First-principles data

As measured, Ag2GeS3 (Cmc21) has a smallest direct gap of 2.13 eV (powder, UV-vis diffuse reflectance) and a band gap of 2.04 eV (powder, UV-vis diffuse reflectance). DFT-HSE06 gives orthorhombic Ag2GeS3 in Cmc21, orthorhombic a calculated minimum direct energy gap of 1.83 eV and a calculated electronic band gap E_g with SOC included of 1.64 eV.
r2SCAN+rVV10 predicts that monoclinic Li2Mg2Hg3Al2S9 in Cm, monoclinic has a ΔH_f of -1.06 eV per atom.
r2SCAN+U gives orthorhombic NiHfTiO5 in Pnma, orthorhombic a ΔH_f of -2.93 eV per atom.
DFT-r2SCAN gives the (11-23) surface of Zr4W3Mo3Re2 in R-3m a surface formation energy of 3.08 J/m^2.
optB86b-vdW gives hexagonal hafnium ditelluride in P63mc, hexagonal a ΔH_f of -0.81 eV per atom.
DFT-r2SCAN predicts that cubic Sc2Os in Fd-3m, cubic has a mean atomic volume of 19.2 Å^3/atom.
DFT-r2SCAN predicts that RhPt6Ge in Cmcm has a calculated energy band gap of 0.00 eV.
DFT-HSE06 predicts that La7O8Te2 in I4mm has a calculated energy band gap of 0.00 eV.
In the lab, Au (fcc, Fm-3m) shows a mean surface energy of 1.4 J/m² (solid surface tension). r2SCAN+rVV10 predicts that Au in P-3m1 has an average surface energy of the equilibrium crystal shape of 1.02 J/m^2, a percentage of total facet area from the dominant form in the equilibrium morphology of 37 %, a particle flatness (Wulff model) of 1.3, an elongation of the equilibrium crystal shape of 1, a sphericity of the equilibrium crystal shape of 0.92 and an E_f of a 5 nm nanoparticle of 0.260 eV per atom.
DFT-r2SCAN gives the (11-22) surface plane of hexagonal Zr5Si3C in P63/mcm, hexagonal a work function of 3.49 eV.
DFT-r2SCAN gives a neutral N vacancy defect (Vac_N) in rhombohedral Mn3Hf2N5 in R-3m, rhombohedral (N-rich) an E_form of 0.98 eV.
DFT-r2SCAN gives Ti2AlGe3 in Amm2 a net magnetization of 0.00 μB/atom.